{"compound": "Al3N2P", "space_group": "P3m1", "method": "MACE-MPA-0 (machine-learned potential)", "frequency of the lowest Γ-point optical mode (negative values denote imaginary frequencies) [cm⁻¹]": 122.8}
{"compound": "CuPt-ordered Ga2PAs", "method": "PBEsol", "frequency of the lowest Γ-point optical mode (negative values denote imaginary frequencies) [cm⁻¹]": 67.28}
{"compound": "GaAlN2", "space_group": "R3m", "system": "+1% biaxial strain in the (11-20) plane", "method": "PBEsol", "frequency of the lowest Γ-point optical mode (negative values denote imaginary frequencies) [cm⁻¹]": 175.8}
{"compound": "Cs2HfF6", "space_group": "Fm-3m", "system": "at 5 GPa", "method": "PBEsol", "frequency of the lowest Γ-point optical mode (negative values denote imaginary frequencies) [cm⁻¹]": 83.47, "mean clamped-ion dielectric constant": 2.429, "polarization-averaged long-wavelength refractive index": 1.559, "optical anisotropy Δn (ne − no)": 0.000}
{"compound": "LaBi2FeO6", "space_group": "R3", "method": "PET-OMat-S (machine-learned potential)", "frequency of the lowest Γ-point optical mode (negative values denote imaginary frequencies) [cm⁻¹]": 75.65}
{"compound": "cubic Na2MoO4", "system": "-1.5% biaxial strain in the (111) plane", "measured": "unstrained Na2MoO4 (Fd-3m): refractive index = 1.714 (powder, at 589 nm, grain immersion)", "method": "PBE", "frequency of the lowest Γ-point optical mode (negative values denote imaginary frequencies) [cm⁻¹]": 110.8, "mean clamped-ion dielectric constant": 2.883, "polarization-averaged long-wavelength refractive index": 1.698, "optical anisotropy Δn (ne − no)": 0.000}
{"compound": "rhombohedral Bi2Se3", "space_group": "R-3m", "system": "+0.8% biaxial strain in the (0001) plane", "method": "GFN1-xTB (tight binding)", "frequency of the lowest Γ-point optical mode (negative values denote imaginary frequencies) [cm⁻¹]": 46.01}
{"compound": "cubic SrZrO3", "method": "PBEsol", "frequency of the lowest Γ-point optical mode (negative values denote imaginary frequencies) [cm⁻¹]": -79.13, "mean clamped-ion dielectric constant": 4.638, "polarization-averaged long-wavelength refractive index": 2.154, "optical anisotropy Δn (ne − no)": 0.000}
{"compound": "Ca5Cl2Br8", "space_group": "P4/n", "method": "PBEsol", "frequency of the lowest Γ-point optical mode (negative values denote imaginary frequencies) [cm⁻¹]": 36.75}
{"compound": "δ-WN", "space_group": "P-6m2", "system": "-1.5% biaxial strain in the (11-20) plane", "method": "PBE", "frequency of the lowest Γ-point optical mode (negative values denote imaginary frequencies) [cm⁻¹]": 476.9}
{"compound": "GeSi2", "space_group": "Imma", "system": "at 4.5 GPa", "method": "Tersoff (force field)", "frequency of the lowest Γ-point optical mode (negative values denote imaginary frequencies) [cm⁻¹]": 159.5}
{"compound": "Ag2HfWO6", "space_group": "C2", "method": "PET-OMat-S (machine-learned potential)", "frequency of the lowest Γ-point optical mode (negative values denote imaginary frequencies) [cm⁻¹]": 65.67}
{"compound": "TiS2", "system": "sheet", "method": "GFN1-xTB (tight binding)", "frequency of the lowest Γ-point optical mode (negative values denote imaginary frequencies) [cm⁻¹]": 196.7}
{"compound": "In2GaPAs2", "space_group": "P3m1", "method": "PBE", "frequency of the lowest Γ-point optical mode (negative values denote imaginary frequencies) [cm⁻¹]": 30.44}
{"compound": "AlB3N2P2", "space_group": "Pmm2", "method": "MACE-MPA-0+D3(BJ) (machine-learned potential)", "frequency of the lowest Γ-point optical mode (negative values denote imaginary frequencies) [cm⁻¹]": -170.7}
{"compound": "CaN2", "space_group": "I4/mmm", "method": "PET-OMAD-S (machine-learned potential)", "frequency of the lowest Γ-point optical mode (negative values denote imaginary frequencies) [cm⁻¹]": 283.6}
{"compound": "InAlO3", "space_group": "R3m", "system": "-1.5% biaxial strain in the (10-10) plane", "method": "PBE", "frequency of the lowest Γ-point optical mode (negative values denote imaginary frequencies) [cm⁻¹]": 179.3}
{"compound": "MgCuO2", "space_group": "Pmn21", "method": "MACE-MPA-0 (machine-learned potential)", "frequency of the lowest Γ-point optical mode (negative values denote imaginary frequencies) [cm⁻¹]": 79.31}
{"compound": "YIn3N4", "space_group": "R-3m", "system": "on the lattice of YSc3N4", "method": "MACE-MPA-0 (machine-learned potential)", "frequency of the lowest Γ-point optical mode (negative values denote imaginary frequencies) [cm⁻¹]": 89.74}
{"compound": "TaNbC2", "space_group": "P4/mmm", "system": "+1.5% uniaxial strain along [110]", "method": "WC", "frequency of the lowest Γ-point optical mode (negative values denote imaginary frequencies) [cm⁻¹]": 172.8}
{"compound": "TiW", "space_group": "Cmmm", "system": "+1.5% uniaxial strain along [010]", "method": "EAM (force field)", "frequency of the lowest Γ-point optical mode (negative values denote imaginary frequencies) [cm⁻¹]": 88.15}
{"compound": "hexagonal MoP", "system": "+1.2% biaxial strain in the (0001) plane", "method": "PBE", "frequency of the lowest Γ-point optical mode (negative values denote imaginary frequencies) [cm⁻¹]": 377.4}
{"compound": "YSc2GaN4", "space_group": "I-4m2", "method": "PET-MAD-S 1.6 (machine-learned potential)", "frequency of the lowest Γ-point optical mode (negative values denote imaginary frequencies) [cm⁻¹]": -155.2}
{"compound": "Cd2SSe", "space_group": "Pmn21", "method": "revPBE", "frequency of the lowest Γ-point optical mode (negative values denote imaginary frequencies) [cm⁻¹]": 41.12}